Simulation summary

Task: estimate the HSE06 result for KZn4P2As (P4/mmm) (on the lattice of RbZn4P2As).
Answer: frequency of the lowest Γ-point optical mode (negative values denote imaginary frequencies) 42.59 cm-1

Q: What does LDA give for La3AlS (Pm-3m) (in the unit cell of La3ScS)?
A: The electronic density of states near the Fermi level (within about 0.2 eV) is 0.651 states/eV per atom.

Task: estimate the PBEsol result for α-PbO2-type SnO2 (Pbcn) (sheared by +5.4% between the [010] and [100] axes).
Answer: frequency of the lowest Γ-point optical mode (negative values denote imaginary frequencies) 132.7 cm-1

Q: What does r2SCAN give for beta-WB (+0.5% [001] uniaxial strain)?
A: The a is 3.159 Å, the lattice constant b is 8.443 Å, the unit cell dimension c is 3.110 Å, the D_calc is 15.59 g cm⁻³, the average nearest-neighbor distance is 2.097 Å and the shortest bond length from W to its first coordination sphere is 2.325 Å.
Experiment gives WB (oC8, Cmcm) a = 3.19 Å (on the paper's own axes). Experiment gives unstrained WB (β, Cmcm) a density of 16 g/cm³.

Task: estimate the PBEsol+D3(BJ) result for AcScTeO6 (P312) (+1% [0001] uniaxial strain).
Answer: mean atomic volume 14.4 Å^3/atom

Q: What does PBEsol give for SrCd2Al3 (P6/mmm) (remark: without LO-TO splitting)?
A: The maximum zone-center phonon frequency (no LO-TO splitting) is 313 cm-1.

Task: estimate the r²SCAN+rVV10 result for ThCr2Si2-type SrCo2Si2 (I4/mmm).
Answer: electronic density of states near the Fermi level (within about 0.2 eV) 0.341 states/eV per atom

Task: estimate the DD-RSH-CAM result for Ba2ZnP2 (Ibam).
Answer: calculated energy gap 1.38 eV

Task: estimate the r2SCAN result for GaNbO4 (P2/c) (remark: without LO-TO splitting).
Answer: maximum zone-center phonon frequency (no LO-TO splitting) 826 cm-1

Task: estimate the r2SCAN result for BaTaNbO6 (Cm).
Answer: mean bond length between the Ba site and its 6 nearest neighbours 2.669 Å

Q: What does optB88-vdW give for NbAuPd (Cmme) (remark: doubtful: it includes the strain energy of another functional's geometry)?
A: The E_f is -0.13 eV atom⁻¹.

Task: estimate the PBEsol result for HfAu5 (P-62m).
Answer: bulk resistivity at room temperature 19.6 μΩ-cm

Q: What does HSE06 give for ordered TiSi0.75Ge0.25 (Cmmm)?
A: The mean atomic volume is 14.8 Å^3/atom.

Q: What does r2SCAN give for Tl4As3Bi (Amm2) (remark: without LO-TO splitting)?
A: The maximum zone-center phonon frequency (no LO-TO splitting) is 174 cm-1.

Task: estimate the r2SCAN result for Sc4PAsBiSb (P2/m).
Answer: a 6.866 Å, lattice constant b 3.964 Å, unit cell dimension c 7.057 Å, D_calc 5.633 g cm⁻³, average nearest-neighbor distance 2.766 Å and lattice angle β of the conventional cell 108.9 degrees

Task: estimate the HISS+SOC result for LaSnC (P4/nmm).
Answer: calculated energy gap 0.00 eV

Task: estimate the HSE06+D3(BJ) result for 1T-SiTe2 (P-3m1) (-1% uniaxial strain along [11-20]).
Answer: frequency of the lowest Γ-point optical mode (negative values denote imaginary frequencies) 88.91 cm-1

Q: What does HSE06 give for Ir2Pd3 (C2/m)?
A: The mean atomic volume is 14.5 Å^3/atom.

Q: What does PBEsol give for Ti4ZnC2S (P-6m2) (in the unit cell of V4ZnC2S)?
A: The electronic density of states near the Fermi level (within about 0.2 eV) is 0.538 states/eV per atom.

Q: What does HSE12s give for CdZn5S4Te2 (P3m1) (on the lattice of MgZn5S4Te2)?
A: The calculated energy gap is 0.51 eV.

Q: What does LDA give for NaCdPTe4 (I-4)?
A: The mean atomic volume is 34.0 Å^3/atom.

Task: estimate the HSE06 result for Hf2MoN3 (Immm).
Answer: electronic density of states near the Fermi level (within about 0.2 eV) 0.278 states/eV per atom

Task: estimate the r2SCAN result for AuCl (I41/amd) (-1.5% (001) biaxial strain).
Answer: a 6.805 Å, unit cell dimension c 8.734 Å, D_calc 7.633 g cm⁻³ and out-of-plane strain ε_⊥ for the (001) orientation 1.276 %
As measured, unstrained AuCl (I41/amd) has a = 6.734, c = 8.674 Å (single crystal) and a density of 7.8 g/cm³ (293 K, pycnometry).

Q: What does r2SCAN give for TaNi6Cu (P-6m2)?
A: The D_calc is 10.90 g cm⁻³, the average nearest-neighbor distance is 2.484 Å, the a is 5.082 Å, the unit cell dimension c is 4.065 Å and the mean bond length between the Cu site and its 12 nearest neighbours is 2.523 Å.

Task: estimate the PBEsol result for ordered Mg0.4Zn0.6Se0.8Te0.2 (R3m).
Answer: calculated energy gap 0.51 eV

Q: What does r²SCAN0 give for Sr6SnSiNF (F-43m)?
A: The calculated smallest valence-to-conduction band gap at the same k-point is 1.141 eV.

Q: What does SevenNet-0 (machine-learned potential) give for PbCd2ZnSe4 (Pm)?
A: The frequency of the lowest Γ-point optical mode (negative values denote imaginary frequencies) is 19.60 cm-1.

Task: estimate the HISS result for chalcopyrite ZnSiN2 (-2% (110) biaxial strain).
Answer: calculated smallest valence-to-conduction band gap at the same k-point 5.390 eV, strain energy per atom 12.48 meV/atom and average in-plane stress (tensile positive) -10.07 GPa

Task: estimate the PBEsol result for PdGe (P213).
Answer: calculated energy gap 0.00 eV

Task: estimate the r²SCAN+D3(BJ)-ATM+SOC result for Sr2Au3Sn (R-3m).
Answer: electronic density of states near the Fermi level (within about 0.2 eV) 0.407 states/eV per atom

Q: What does HSE06 give for ZrIr2Li (P4/mmm)?
A: The frequency of the lowest Γ-point optical mode (negative values denote imaginary frequencies) is 91.78 cm-1.

Task: estimate the vdW-DF-C09 result for Sr2Hg4AlInSi2 (C2).
Answer: mean atomic volume 23.1 Å^3/atom